First-principles data

* inverse perovskite Ba₃PbO: DFT (PBEsol) lattice constant a 5.427 Å, density 6.598 g/cm³, mean distance to the nearest neighbour 2.938 Å; vs expt.: a = 5.459 Å (diffraction)
* w-BN (P63mc), +1% uniaxial strain along [0001]: DFT (PBEsol) lattice constant a 2.541 Å, lattice constant c 4.247 Å, density 3.471 g/cm³, mean distance to the nearest neighbour 1.561 Å, shortest distance from N to its first shell of neighbours 1.561 Å, longest distance from N to its first shell of neighbours 1.590 Å; vs expt.: unstrained BN (wurtzite, P63mc): a = 2.54 Å (powder, X-ray diffraction), density 3.48 g/cm³ (300 K)